Calculated properties

formula, symmetry, experiment, functional, result
KLiS, P-6m2, -, WC, G_VRH 18.96 GPa; polycrystalline Young's modulus (Hill) 46.55 GPa; single-crystal elastic constant C11 65.62 GPa; single-crystal elastic constant C12 21.43 GPa; single-crystal elastic constant C13 9.70 GPa
Y3C, R-3c, -, r2SCAN, density of states within about 0.2 eV of the Fermi energy 1.374 states/eV per atom
Mn3Pt, P63/mmc, Mn3Pt (Pm-3m): volume 14.08 Å³/atom (diffraction), MACE-MPA-0 (machine-learned potential), mean atomic volume 14 A^3/atom
Pb3S2Se, Immm, -, PET-OMAD-S (machine-learned potential), G_VRH 24.07 GPa; polycrystalline Young's modulus (Hill) 62.51 GPa; Poisson's ratio νH in the Hill approximation 0.298; polycrystalline longitudinal sound velocity 3.246 km/s; transverse acoustic velocity vT in polycrystalline form 1.740 km/s; Debye characteristic temperature from elastic data 193.8 K
Hf3ZrGa2C2, P3m1, -, PBEsol, frequency of the lowest Γ-point optical mode (negative values denote imaginary frequencies) 55.20 cm-1; ab-plane electron-phonon resistivity at 300 K 13.66 μΩ cm; c-axis electron-phonon resistivity at 300 K 85.63 μΩ cm; electron-phonon coupling constant λ 0.262; electron mean free path at 300 K 9.995 nm
PtAu, Pm-3m, -, HSE06, density of states within about 0.2 eV of the Fermi energy 0.561 states/eV per atom; ⟨vF⟩ 5.590 10⁵ m/s
Pd2Ag3, C2/m, -, r2SCAN, frequency of the lowest Γ-point optical mode (negative values denote imaginary frequencies) 113.2 cm-1
MgScCuZn, F-43m, -, PET-MAD-S 1.6 (machine-learned potential), polycrystalline longitudinal sound velocity 5.048 km/s; transverse acoustic velocity vT in polycrystalline form 2.777 km/s; Debye characteristic temperature from elastic data 360.3 K
PtAsO2F6, Cmmm, -, rVV10, frequency of the lowest Γ-point optical mode (negative values denote imaginary frequencies) -114.5 cm-1
Sr2CuPdAl6, Amm2, -, PBEsol, B0 72 GPa
Pd3B, P6322, -, PBEsol, density of states within about 0.2 eV of the Fermi energy 0.341 states/eV per atom
LaBiSc2O6, Imm2, -, r2SCAN, mean high-frequency relative permittivity 5.312; static refractive index n(0) averaged over directions 2.305
LaNiAl3, I-4m2, -, LAK, calculated VBM–CBM gap 0.0 eV
P2SSe2, C2/m, -, HSE06+D3(BJ), calculated VBM–CBM gap 0.6 eV
Li2Ni4As3P, Amm2, -, r2SCAN, density of states within about 0.4 eV of the Fermi energy 0.544 states/eV per atom; G_VRH 24.17 GPa; polycrystalline Young's modulus (Hill) 66.90 GPa; highest zone-center phonon frequency of the computed cell 366.8 cm-1; mixing energy relative to LiNi2P2 and LiNi2As2 in the I4/mmm structure 6.437 meV per atom; Poisson's ratio νH in the Hill approximation 0.384
ordered Hf0.5Ti0.5Mo, Fm-3m, -, PBEsol, B0 179 GPa